Computed values

When MgZnO2 (alloy, P63mc) is measured, the band gap is 4.5 eV (film).
Task: estimate the HSE06@PBE result for monoclinic MgZnO2 in Cm, #8 ((010) in-plane biaxial strain of +2%, no out-of-plane cell relaxation).
Answer: calculated energy gap 3.41 eV